Simulation summary

AgInSeTe (I212121) was studied in MS-PBEl, where its ΔH_f equals -0.32 eV/atom.

Within SOGGA, BaSr2InO (P4/mmm) is found to have a ΔH_f of -1.28 eV/atom.

Within PBEsol, CuInTe2 (I-42d) is found to have a ΔH_f of -0.22 eV/atom. In experiments on it, the formation enthalpy is -107.1 kJ/mol.

Gd3Rb2S6Tl (C2/m, no. 12) was studied in PBEsol, where its ΔH_f equals -1.78 eV/atom.

Mg2Pb4TeSSe4 (C2/m) was studied in r2SCAN, where its ΔH_f equals -0.84 eV/atom.

AuInTe2 (I-42d) was studied in MACE-MPA-0 (machine-learned potential), where its ΔH_f equals -0.27 eV/atom.

Within PET-MAD-S 1.6 (machine-learned potential), ordered Zr0.25Ti0.75Au (P4mm, no. 99) is found to have a ΔH_f of -0.47 eV/atom.

Cd2MgSeTe2 (Cm, no. 8) was studied in r2SCAN-L, where its ΔH_f equals -0.76 eV/atom.

Within HSE06, HfPtCuIn (F-43m) (remark: doubtful: it includes the strain energy of another functional's geometry) is found to have a ΔH_f of -0.70 eV/atom.

AlCoCuRu (I4/mmm, no. 139) was studied in LDA (remark: doubtful: it includes the strain energy of another functional's geometry), where its ΔH_f equals -0.15 eV/atom.

Within r2SCAN, zinc-blende AlP (F-43m) is found to have a ΔH_f of -0.75 eV/atom. Experimentally, it has a formation enthalpy of -166.5 kJ/mol (single crystal, 298 K).

Heusler Ni2SnTi was studied in rSCAN (remark: doubtful: it includes the strain energy of another functional's geometry), where its ΔH_f equals -0.44 eV/atom. When Ni2SnTi (Fm-3m) is measured, the formation enthalpy is -187 kJ/mol (298 K, direct reaction calorimetry).

Within MS0, AgScTe2 (P-421m, no. 113) is found to have a ΔH_f of -0.87 eV/atom.

Within PBEsol, C5Zr6 (C2/m, no. 12) is found to have a ΔH_f of -0.92 eV/atom.

Within LDA, AlCl2InO2 (Pmm2, no. 25) is found to have a ΔH_f of -2.15 eV/atom.

ScInZr2N4 (Cmmm) was studied in HSE06, where its ΔH_f equals -1.28 eV/atom.